Computed values

In the lab, HfPdSi (Pnma) shows a = 6.57, b = 3.874, c = 7.565 Å (diffraction, on the paper's own axes). Within PBEsol, HfPdSi [Pnma, no. 62] is found to have a calculated density of 11.01 g cm⁻³, an average distance from each atom to its closest neighbor of 2.548 angstrom, a lattice parameter a of 6.522 angstrom, a lattice parameter b of 3.850 angstrom, a unit-cell edge length c of 7.520 angstrom and a Pd-site bond length averaged over the 6 nearest neighbours of 2.604 angstrom.
A sheet of TaSnS4 (uniaxial strain of +1.5% in the sheet plane, transverse to the shortest primitive vector) was studied in CHGNet 0.3.0 (machine-learned potential), where its strain energy Es equals 0.635 meV atom⁻¹ and its 2D uniaxial stress σ (positive in tension) equals 0.315 N/m.
Within HSEsol, TaNb2VO10 [Pm, no. 6] (ε_[010] = +2%, uniaxial) is found to have a calculated band-gap energy of 2.8 eV.
YScGaN3 [P3m1] was studied in PBEsol, where its hole effective mass mh* harmonically averaged over directions equals 0.625 m_0.
A sheet of HfSSe (uniaxial strain of +0.8% parallel to the shortest primitive vector) was studied in MACE-MPA-0 (machine-learned potential) (remark: without LO-TO splitting), where its highest Γ-point phonon frequency equals 289 cm⁻¹.
Within PBEsol+D3, Zn2PCl [P3m1, no. 156] (+0.75% (0001) biaxial strain) is found to have a calculated band-gap energy of 0.0 eV.
As measured, unstrained NiS (NiAs type, P63/mmc) has a = 3.427, c = 5.311 Å and a density of 5.5 g/cm³. Within PBEsol, alpha-NiS [P6_3/mmc, no. 194] (-1% (0001) biaxial strain) is found to have a lattice parameter a of 3.372 angstrom, a unit-cell edge length c of 5.127 angstrom, a calculated density of 5.972 g cm⁻³, an average distance from each atom to its closest neighbor of 2.331 angstrom, a shortest S nearest-neighbour distance of 2.331 angstrom and a d_max from S to its first coordination shell of 2.331 angstrom.
Eu2SrP2O8 [R-3m, no. 166] was studied in PBEsol, where its average volume per atom equals 12 Å³/atom.